Computed values

ZrRuAg2 in No. 123; PET-OMat-S (machine-learned potential) (remark: without LO-TO splitting); highest optical phonon frequency at Γ: 200 cm-1
NiSnF6 in R-3, at 2.5 GPa; PBEsol (remark: without LO-TO splitting); highest optical phonon frequency at Γ: 578 cm-1
Ca2Cu3Sb in No. 166; MACE-MPA-0 (machine-learned potential) (remark: doubtful: it relaxed to a cell whose proportions differ from the given one's by over 8%; without LO-TO splitting); highest optical phonon frequency at Γ: 180 cm-1
RbRhTe2 in P-3m1; PBEsol (remark: without LO-TO splitting); highest optical phonon frequency at Γ: 203 cm-1
Ti4SnS5Se5 in No. 156; r2SCAN+rVV10 (remark: without LO-TO splitting); highest optical phonon frequency at Γ: 366 cm-1
K2PdS2 in No. 36; SevenNet-0 (machine-learned potential) (remark: without LO-TO splitting); highest optical phonon frequency at Γ: 294 cm-1
Ag2SbS3 in Imm2; r2SCAN (remark: without LO-TO splitting); highest optical phonon frequency at Γ: 330 cm-1
Nb6TiPt in No. 200; PET-OMat-S (machine-learned potential) (remark: without LO-TO splitting); highest optical phonon frequency at Γ: 253 cm-1
CdO in No. 156; r2SCAN (remark: without LO-TO splitting); highest optical phonon frequency at Γ: 465 cm-1; vs measured: CdO (rocksalt, Fm-3m): highest zone-centre phonon = 262 cm⁻¹ (infrared measurements)
Mg2AgInSe4 in No. 121, +0.75% biaxial strain parallel to (100); HSE06 (remark: without LO-TO splitting); highest optical phonon frequency at Γ: 276 cm-1
ordered Cd0.75Zn0.25Se0.75Te0.25 in No. 8, under uniaxial strain of -0.75% in the [100] direction; PBEsol (remark: without LO-TO splitting); highest optical phonon frequency at Γ: 199 cm-1
Cs3KAg2P2 in Pm; PET-OMat-S+D3(BJ) (machine-learned potential) (remark: without LO-TO splitting); highest optical phonon frequency at Γ: 283 cm-1
Na2PdO2 in No. 36; PBEsol (remark: without LO-TO splitting); highest optical phonon frequency at Γ: 533 cm-1
Tl3AsSe3 in No. 160; HSE06 (remark: without LO-TO splitting); highest optical phonon frequency at Γ: 249 cm-1
Ni3Sn in P63/mmc, +1.6% biaxial strain in the (0001) plane; HSE06 (remark: without LO-TO splitting); highest optical phonon frequency at Γ: 265 cm-1
Cr2In in I4/mmm; GAM (remark: without LO-TO splitting); highest optical phonon frequency at Γ: 354 cm-1